Computed values

ZnFeCr<sub>4</sub>S<sub>8</sub> (F-43m, No. 216); MACE-MPA-0 (machine-learned potential) (remark: not the ground state); volume: 18 Å³ per atom
κ-aluminum(III) oxide, (001) biaxial strain, ε = +1%; r2SCAN+D3(BJ)-ATM; volume: 9 Å³ per atom [experiment: unstrained Al2O3 (Pna21): volume 8.97 Å³/atom (diffraction)]